DFT results

aluminum-doped GeO2 with a dopant concentration of 10^15.5 cm⁻³, grown at 1000 °C and anion share 1 | HSE (33% exact exchange) with charged-cell correction | acceptor ionisation energy: 0.692 eV
TlCu3Se2 (C2/m, monoclinic) | r²SCAN | V/N: 19.7 Å3/atom
TiNb2Ru5Ge2 (R-3m) | r²SCAN | ρ_calc: 10.13 g/cm³ | energy relative to competing phases: 56 meV per atom | cohesive energy Ec: 6.16 eV atom⁻¹ | electronic density of states at the Fermi level N(EF): 0.60 per eV per atom
Ba2LaSbO6 (R-3, rhombohedral) | r²SCAN | ρ_calc: 6.49 g/cm³ | energy relative to competing phases: -78 meV per atom | cohesive energy Ec: 5.62 eV atom⁻¹
Cs2Ba8Pt3Au7 (Amm2, orthorhombic) | GGA-PBE | formation enthalpy: -0.67 eV atom⁻¹
L10 PdCd | r²SCAN | V/N: 16.9 Å3/atom; vs experiment: volume 16.64 Å³/atom (diffraction)
LiPd2CuH2 (Cmmm), (131) surface | r2SCAN+rVV10 | surface energy per unit area: 1.18 J/m²
Hf2ON2 (Ibca, orthorhombic) | r²SCAN | ρ_calc: 10.51 g/cm³ | energy relative to competing phases: 10 meV per atom | cohesive energy Ec: 7.49 eV atom⁻¹
Cs3LuAs2 (Ibam, orthorhombic), (100) slab | r2SCAN+rVV10 | ionization potential (IP): 1.65 eV
norsethite BaMg(CO3)2 (R-3c, rhombohedral) | HSE06+D3 | computed bandgap: 6.36 eV
La3Fe4Si4 (I4/mmm, tetragonal) | r²SCAN | magnetization M: 0.00 μB/atom
HfO2: polar orthorhombic HfO2 with 1 N, 1 Ti and 1 H added, and 1 Hf and 2 O removed, in charge state +2, structure 41046b | PBEsol | net change in energy since the start: -0.33 eV